{"formula": "C34H28N4", "sg": "C2/m", "xc": "HSE06+D3(BJ)", "volume [Å³ per atom]": 9.8, "measured": "volume = 10.25 Å³/atom (296 K, diffraction)"}
{"formula": "C10H10Cl4N2Pt", "sg": "C2/m", "xc": "r2SCAN+D3(BJ)", "shortest distance from C to its first shell of neighbours [Å]": 1.078, "longest distance from C to its first shell of neighbours [Å]": 1.472}